HSE06@PBE gives ordered In0.5Al0.5P in P-4m2, no. 115 a calculated smallest valence-to-conduction band gap at the same k-point of 2.336 eV. As measured, In0.5Al0.5P (alloy, F-43m) has a smallest direct gap of 2.69 eV (film, 5 K).

HSEsol gives wurtzite gallium(III) antimonide (remark: doubtful: the result may owe much to the strain of another method's geometry) a calculated smallest valence-to-conduction band gap at the same k-point of 0.384 eV. As measured, GaSb (P63mc) has a band gap of 0.84 eV (nanostructure, monochromated valence EELS onset).

PBE0@PBE predicts that ordered Si1.5Ge1.5N4 in Pm, no. 6 has a calculated smallest valence-to-conduction band gap at the same k-point of 5.400 eV.

PBE gives Zn6S5Se in P3m1 a calculated smallest valence-to-conduction band gap at the same k-point of 1.661 eV.

HSE06 predicts that Al3As2Sb in Cm, no. 8 has a calculated smallest valence-to-conduction band gap at the same k-point of 1.507 eV.

HSE06@PBE predicts that In4Te2SeS in P3m1, no. 156 (+1.5% biaxial (0001) strain at constant perpendicular cell length) has a calculated smallest valence-to-conduction band gap at the same k-point of 0.425 eV.

HSE06 gives WSeTe in P-6m2, no. 187 a calculated smallest valence-to-conduction band gap at the same k-point of 1.085 eV.

PBE+D3(BJ) gives ordered Ge1.5Sn1.5N4 in R-3m, no. 166 a calculated smallest valence-to-conduction band gap at the same k-point of 0.564 eV.

optB88-vdW gives BiSb3Se4Te2 in Pm (+3% biaxial strain in the (001) plane) a calculated smallest valence-to-conduction band gap at the same k-point of 0.195 eV.

LDA (VWN)+SOC predicts that HgLiP in F-43m, no. 216 (+3% equibiaxial strain in (111)) (remark: doubtful: the gap is so narrow that the bands may be crossed or inverted) has a calculated smallest valence-to-conduction band gap at the same k-point of 0.060 eV.

HSE06@PBE predicts that SnGeSi4O12 in C2, no. 5 (+1% equibiaxial strain in (001)) has a calculated smallest valence-to-conduction band gap at the same k-point of 5.529 eV.

r2SCAN predicts that LaBiAl2O6 in R32 has a calculated smallest valence-to-conduction band gap at the same k-point of 3.319 eV.

GW (G0W0@PBE) predicts that ordered Mg0.5Zn0.5O in P3m1, no. 156 (at p = 15 GPa) has a calculated smallest valence-to-conduction band gap at the same k-point of 3.878 eV. Experiment gives Mg0.5Zn0.5O (alloy, P63mc) a band gap of 4.5 eV (film).

PBEsol predicts that Li2H2SeO5 in P21, no. 4 (uniaxial strain ε = -2.4% along [001]) has a calculated smallest valence-to-conduction band gap at the same k-point of 4.168 eV.

HSE06@PBE gives PtNa2C2 in P-3m1, no. 164 a calculated smallest valence-to-conduction band gap at the same k-point of 1.067 eV.

HSE06@PBE predicts that KNbO3 (potassium niobium oxide) in Pm-3m, no. 221 has a calculated smallest valence-to-conduction band gap at the same k-point of 4.058 eV.

GLLB-SC gives Al2InPAs2 in Imm2, no. 44 (-1.2% equibiaxial strain in (010)) a calculated smallest valence-to-conduction band gap at the same k-point of 2.554 eV.

HSE06 predicts that HgPbSSe in P3m1, no. 156 (at p = 2 GPa) has a calculated smallest valence-to-conduction band gap at the same k-point of 1.001 eV.

PBE0@PBE gives zinc-blende ZnS in F-43m (+0.8% uniaxial strain along [001]) a calculated smallest valence-to-conduction band gap at the same k-point of 3.878 eV. In the lab, unstrained ZnS (zincblende, F-43m) shows a band gap of 3.66 eV (300 K, direct).

r2SCAN gives LuLa3O6 in Pm, no. 6 a calculated smallest valence-to-conduction band gap at the same k-point of 4.418 eV.

LDA predicts that ZnK4P2 in C2221, no. 20 (+3% equibiaxial strain in (001)) has a calculated smallest valence-to-conduction band gap at the same k-point of 1.153 eV.

HSE06@PBE predicts that AlB2P3 in P3m1, no. 156 (under uniaxial strain of +1% in the [0001] direction, other dimensions fixed) has a calculated smallest valence-to-conduction band gap at the same k-point of 2.263 eV.

HSE06@PBE predicts that GaAlIn2P4 in P3m1, no. 156 has a calculated smallest valence-to-conduction band gap at the same k-point of 1.710 eV.

HSE06@PBE predicts that Zn4HgS3Se2 in Cm, no. 8 (-2% equibiaxial strain in (0001)) has a calculated smallest valence-to-conduction band gap at the same k-point of 1.020 eV.